{"formula": "TiSi3O8", "sg": "P3", "xc": "RPBE", "theoretical smallest direct gap [eV]": 4.342}
{"formula": "beta-silver bismuth selenide", "case": "uniaxial [0001] strain of +3%", "xc": "MACE-MPA-0 (machine-learned potential)", "volume [Å³ per atom]": 26, "measured": "unstrained AgBiSe2 (R-3m): volume = 24.77 Å³/atom (diffraction)"}
{"formula": "silicon carbide", "sg": "P-6m2", "xc": "GFN1-xTB (tight binding)", "density of states within about 0.2 eV of the Fermi level [states/eV per atom]": 0.404, "mean Fermi velocity [10⁵ m/s]": 5.699, "energy relative to the R3m structure [meV/atom]": 1355}
{"formula": "ordered Zr0.5Ti0.5N", "sg": "P4/mmm", "case": "uniaxial [001] strain of +3%", "xc": "DFT-PBE", "remark": "without LO-TO splitting", "highest zone-center phonon [cm⁻¹]": 559}
{"formula": "Ba3ZrTi2O9", "sg": "P4mm", "case": "at 15 gigapascals", "xc": "AM05", "theoretical band gap [eV]": 1.9}
{"formula": "Zn3SSeTe", "sg": "P3m1", "case": "+1.5% (0001) biaxial strain, out-of-plane dimension fixed", "xc": "PBE+D3(BJ)", "electron effective mass [electron masses]": 0.10}
{"formula": "Pb3ZrSn2O9", "sg": "Cmmm", "xc": "DFT-r2SCAN", "remark": "doubtful", "hole mass (harmonic mean over directions) [m_e]": 0.619}
{"formula": "NbTi2W3N6", "sg": "P3m1", "case": "at 2.5 gigapascals", "xc": "DFT-r2SCAN", "density of states within about 0.4 eV of the Fermi level [states/eV per atom]": 0.391}